formula	symmetry	case	observed	method	remark	result
LiTl2FeF6	Fm-3m	-	-	GW (G₀W₀@HSE06)	-	calculated largest Eg near the Fermi energy 6.375 eV; calculated electronic gap between occupied and empty levels 6.375 eV
FeCuIr4Al8	Pmmm	-	-	PET-OMat-S (machine-learned potential)	-	transverse sound velocity vt of the polycrystalline aggregate 2.967 km/s; Debye temperature (elastic) 400.7 K
Ag7Cu	Cmmm	(100) surface, 7.8 Å film	-	optPBE-vdW	doubtful: it includes the strain energy of another functional's geometry	surface energy γ 1.0 J/m^2
Hf2ZrSn2S10	Cm	-	-	r2SCAN+D3(BJ)	-	average interlayer spacing 5.924 Å
Sc4RhCo2Zn	R-3m	-	-	PET-OMat-S (machine-learned potential)	-	ΔHf -0.5 eV per atom
Cs4AuHCl2	P2/m	S_Cl defect (site 1 of 2), sublattice concentration 1/8	-	DFT (r2SCAN)	-	total spin magnetic moment of the cell 1 Bohr magnetons; maximum spin magnetic moment on a single atom 0.805 Bohr magnetons
MgMoF6	R-3	Ta substituting for Mo, 1 in 4	-	TM	doubtful: the average over energy may be far from the value at the Fermi level itself, and can even change the other way	density of states within about 0.4 eV of the Fermi energy 0.443 states/eV per atom; spin polarization P close to the Fermi level 73.21 %
Heusler NbRu2Al	-	-	-	hybrid DFT (HSE06)	-	density of states within about 0.4 eV of the Fermi energy 0.021 states/eV per atom
γ-gallium monoselenide	R3m	Ag_Ga defect (site 1 of 2), sublattice concentration 1/14	undoped GaSe (R3m): band gap = 2.1 eV (Photoluminescence)	HSE06+D3(BJ)	-	calculated largest Eg near the Fermi energy 0.877 eV; calculated electronic gap between occupied and empty levels 0.357 eV
TiVCoAl	F-43m	(110) surface, 6.3 Å film	-	MACE-MPA-0+D3(BJ) (machine-learned potential)	-	surface energy γ 2.8 J/m^2
Ba3NF3(010) surface	P21/m	film 4.0 angstroms in thickness	-	hybrid DFT (HSE06)	-	calculated smallest valence-to-conduction band gap at the same k-point 1.684 eV
Ga2SeTe2	Cc	As_Se defect, sublattice concentration 1/6	-	TM	doubtful: it includes the strain energy of another functional's geometry	substitution energy 1.5 eV
RbFeGaF6	P312	neutral Rb_i defect, 27-atom supercell, referenced to the pure elements	-	DFT-PBEsol	-	formation energy E_f -0.2 eV
cesium fluoborate(010) surface	Pnma	film 8.7 angstroms in thickness	-	r2SCAN+D3(BJ)-ATM+SOC	-	E_vac − E_CBM 0.8 eV
CmPd3	Pm-3m	neutral Pd_Cm defect, simulation box of 32 atoms	-	DFT-PBEsol	doubtful	density of states within about 0.4 eV of the Fermi energy 0.735 states/eV per atom
SrRhO6I(11-20) surface	P312	film 10.4 angstroms in thickness	-	HISS+SOC	-	IP 7.5 eV